DFT results

We ran r2SCAN+U on orthorhombic AgPdVO4 (space group Fdd2) and found that its total magnetic moment per atom is 0.00 μB per atom.
When trigonal IrTeBr (space group P3m1) is calculated with r2SCAN, the atomic volume is 27.4 Å³ per atom.
When tetragonal Na4SnO4 (space group I-4) is calculated with r2SCAN+rVV10, the atomic volume is 18.7 Å³ per atom. In experiments on Na4SnO4 (P-1), the volume is 15.05 Å³/atom (293 K, diffraction).
We ran r2SCAN on Ti3Sn (space group Pm-3m) and found that its heat of formation is -0.30 eV atom⁻¹.
We ran HSE06 on Ba2AuI5 (space group C2/m) and found that its calculated E_gap is 4.22 eV.
We ran r2SCAN+U on monoclinic NiNbO4 (space group C2/m) and found that its max. atomic moment is 1.11 Bohr magnetons, its magnetisation μ_0M is 0.16 T, its absolute spin polarisation at the Fermi level is 100 % and its lowest energy among non-FM spin configurations, referenced to FM is 10 meV per magnetic atom.
We ran r2SCAN on Na2Ni3Se4 (space group Immm) and found that its total magnetic moment per atom is 0.00 μB per atom.
We ran r2SCAN on rhombohedral Yb2AsS (space group R-3m) and found that its total magnetic moment per atom is 0.24 μB per atom.